DFT results

orthorhombic TaNbCo6 [Amm2, #38] by PBE (remark: doubtful: the average over energy may be far from the value at the Fermi level itself, and can even change the other way) → average DOS within approximately ±0.4 eV of the Fermi level 1.122 states/eV per atom
trigonal Ga3Al3N5P [P3m1, #156] by r2SCAN+rVV10 → average DOS within approximately ±0.4 eV of the Fermi level 0.041 states/eV per atom
NbTi3O8 [Cmmm] by r²SCAN → average DOS within approximately ±0.4 eV of the Fermi level 0.500 states/eV per atom
orthorhombic TaNbVN3 [Amm2, #38] by r²SCAN → average DOS within approximately ±0.4 eV of the Fermi level 0.128 states/eV per atom
rhombohedral CuGaGe2O6 [R3, #146], Al substituting for Ge (site 1 of 2), 1 in 8 by LDA → average DOS within approximately ±0.4 eV of the Fermi level 0.178 states/eV per atom
tetragonal HfZr3C4 [P4/mmm, #123] by PBEsol → average DOS within approximately ±0.4 eV of the Fermi level 0.154 states/eV per atom
tetragonal Hf3CrN4 [P4/mmm, #123] by WC → average DOS within approximately ±0.4 eV of the Fermi level 0.343 states/eV per atom, spin polarization near the Fermi level 13.06 %, highest spin moment of any atom 2.531 μB
ZnSe [Fm-3m] by r²SCAN (remark: doubtful) → average DOS within approximately ±0.4 eV of the Fermi level 0.161 states/eV per atom
triclinic TiVO4 [P1, #1] by PBEsol → average DOS within approximately ±0.4 eV of the Fermi level 0.374 states/eV per atom, spin polarization near the Fermi level 82.09 %, highest spin moment of any atom 0.707 μB
hcp zinc, substitutional Cd, 2.78% Cd by PBE → average DOS within approximately ±0.4 eV of the Fermi level 0.204 states/eV per atom
trigonal TaNbW2C4 [P3m1, #156] by PBEsol → average DOS within approximately ±0.4 eV of the Fermi level 0.355 states/eV per atom
monoclinic Cs4Bi3Cl3 [Cm, #8] by r²SCAN (remark: doubtful) → average DOS within approximately ±0.4 eV of the Fermi level 0.552 states/eV per atom
monoclinic VW3Ge2Si6 [C2/m, #12], Ga substituting for Si (next to 1 Ge, 4 Si, 3 V and 2 W), 1 in 18 by PBE → average DOS within approximately ±0.4 eV of the Fermi level 0.276 states/eV per atom
tetragonal LaMnSi [P4/nmm, #129] by rSCAN → average DOS within approximately ±0.4 eV of the Fermi level 0.779 states/eV per atom, spin polarization near the Fermi level -26.91 %, highest spin moment of any atom 3.396 μB; vs experimental value: ordered moment 3.27 μB (powder, for Mn, 1.4 K, neutron diffraction)
rhombohedral Al4Zr2C5 [R-3m, #166], Cd substituting for Al (site 2 of 2), 25% Cd by LDA → average DOS within approximately ±0.4 eV of the Fermi level 0.318 states/eV per atom
rhombohedral AgAl [R-3m, #166], neutral antisite Ag on the Al sublattice, 32-atom cell by PBEsol → average DOS within approximately ±0.4 eV of the Fermi level 0.322 states/eV per atom